Crystal & Space group & Case & Functional & Remark & Result & observed \\
\hline
Mn2FeAl3 & P4/mmm, #123 & thallium-on-aluminum substitution (13-fold site), 1 out of 12 & r2SCAN & - & cell parameter a 2.883 Å; c 9.774 Å; mean dopant-site bond length (CN = 13) 2.760 Å; change in average atomic volume 4.310 % & - \\
La6Ga2NO & I4/mmm, #139 & zirconium-on-lanthanum substitution, 1 out of 18 & PBEsol & - & cell parameter a 7.041 Å; c 9.699 Å; mean dopant-site bond length (CN = 2) 2.188 Å; change in average atomic volume -1.911 % & - \\
IrGa2O6 & Pnnm, #58 & - & r2SCAN & - & cell parameter a 4.498 Å; lattice constant b 5.146 Å; c 8.318 Å; mass per unit volume 7.375 g/cc; mean distance to the closest neighbouring atom 1.922 Å; closest atom–atom distance 1.912 Å & - \\
TlFeS2 & C2/m, #12 & - & r2SCAN & not the ground state; doubtful & cell parameter a 11.61 Å; lattice constant b 5.059 Å; c 6.780 Å; mass per unit volume 6.092 g/cc; mean distance to the closest neighbouring atom 2.342 Å; angle between the a and c axes of the conventional cell 117.3 deg & a = 11.637, b = 5.307, c = 6.819 Å (powder X-ray diffraction, on the paper's own axes); TlFeS2 (raguinite): density = 6.33 g/cm³ (from X-ray cell) \\
V2SiO5 & I41/amd & Al substituting for Si, 1 in 4 & r2SCAN & - & cell parameter a 5.369 Å; c 12.45 Å; mean dopant-site bond length (CN = 4) 1.735 Å; change in average atomic volume 0.484 % & - \\
copper zinc tin sulfide & I-42m, #121 & - & r2SCAN & - & cell parameter a 5.403 Å; c 10.85 Å & a = 5.427, c = 10.848 Å (kesterite, powder, X-ray diffraction) \\
Ag2TcBr6 & - & zinc-on-silver substitution in a sheet, 1 out of 8 & r2SCAN & - & cell parameter a 6.871 Å; out-of-plane distance between the outermost atoms 2.910 Å; mean dopant-site bond length (CN = 6) 2.646 Å; relative change in area per atom -1.380 % & - \\
Y5S7 & C2/m, #12 & - & r2SCAN & - & cell parameter a 12.85 Å; lattice constant b 3.811 Å; c 11.61 Å & - \\
Fe7Ni & P4/mmm, #123 & ruthenium-on-iron substitution (site 2 of 3), 1 out of 28 & PBEsol & doubtful & cell parameter a 4.896 Å; c 3.464 Å; mean dopant-site bond length (CN = 12) 2.480 Å; change in average atomic volume 1.028 % & - \\
InAl2NP2 & Imm2 & Cd substituting for In, 1 in 5 & r2SCAN & - & cell parameter a 3.716 Å; lattice constant b 11.08 Å; c 5.333 Å; mean dopant-site bond length (CN = 4) 2.447 Å; change in average atomic volume 0.070 % & - \\
CaPt2ZnSi & P4/nmm, #129 & - & r2SCAN & - & cell parameter a 4.130 Å; c 10.46 Å & - \\
BiIn3S6 & P2_1/m, #11 & - & r2SCAN & - & cell parameter a 10.80 Å; lattice constant b 3.890 Å; c 12.63 Å; mass per unit volume 5.148 g/cc; mean distance to the closest neighbouring atom 2.548 Å; angle between the a and c axes of the conventional cell 115.0 deg & - \\